Calculated properties

compound; symmetry; case; theory; remark; result; measured
magnesium zirconium sulfide MgZrS₂; P6₃/mmc; at the lattice parameters of MgZrSe₂; PBEsol; -; computed smallest direct gap 0.722 eV; -
Rb2Cu2TiS4; P42/mcm; +1% biaxial strain in the (001) plane, other dimensions held; HSE06; -; computed smallest direct gap 3.018 eV; -
potassium bifluoride; R-3m; -; LC-ωPBE; -; computed smallest direct gap 14.22 eV; -
C₄H₇I₂NTe₂; Cc; +3.6% [001] uniaxial strain, lateral dimensions fixed; HSE06; -; "computed smallest direct gap 2.822 eV; hole mass (harmonic mean over directions) 3.337 m_e; energy relative to the unstrained cell 0.449 meV/atom; uniaxial stress, positive in tension 0.181 GPa"; -
hafnium tin zirconium selenide HfSn₂ZrSe₈; P3m1; -; HSE06; -; computed smallest direct gap 1.658 eV; -
lead tin telluride PbSnTe₂; P2₁/m; -; PBEsol; -; computed smallest direct gap 0.235 eV; -
Cu3PSe4; Pmn21; +2% uniaxial strain along [100]; HSE06; doubtful: the result may owe much to the strain of another method's geometry; computed smallest direct gap 1.110 eV; unstrained Cu3PSe4 (Pmn21): band gap = 1.35 eV (optical band gap)
NaBaZnSb; F-43m; on the lattice of NaBaHgSb; DD-RSH-CAM; -; computed smallest direct gap 1.040 eV; -
BaSnZrTiO6; P4mm; -; HSE06; -; computed smallest direct gap 3.421 eV; -
yttrium bismuth oxide YBiO₃; P-3m1; -; r2SCAN; -; computed smallest direct gap 2.746 eV; YBiO3 (defective fluorite-type cubic, Fm-3m): smallest direct gap = 3.6 eV (film, spectroscopic ellipsometry and optical transmission)
rhombohedral BiFeO3; R3c; +6.75% shear strain between [1-100] and [0001]; HSE06; -; "computed smallest direct gap 3.391 eV; largest spin moment on one atom 4.114 μB"; unstrained BiFeO3 (R3c): ordered moment = 3.8 μB (for Fe, approximate)
MgGeZnSe₃; P3m1; at the lattice parameters of MgSnZnSe₃; sX-LDA; -; computed smallest direct gap 1.446 eV; -
C₄H₄TlI₃N₂; P-1; -; r2SCAN+D3(BJ)+SOC; -; computed smallest direct gap 2.083 eV; -
Hg₃PbSSe₃; P3m1; under biaxial strain of -4.5% in the (0001) plane; HSE06; -; "computed smallest direct gap 0.630 eV; energy relative to the unstrained cell 31.57 meV/atom; mean in-plane stress, positive in tension -3.752 GPa"; -
Al₃Ga₂NAs₄; R3m; -; PBE0-1/3; -; computed smallest direct gap 1.302 eV; -
Hg₃AsI₃; Pm; -; HSE06; -; "computed smallest direct gap 1.016 eV; hole mass (harmonic mean over directions) 0.165 m_e"; -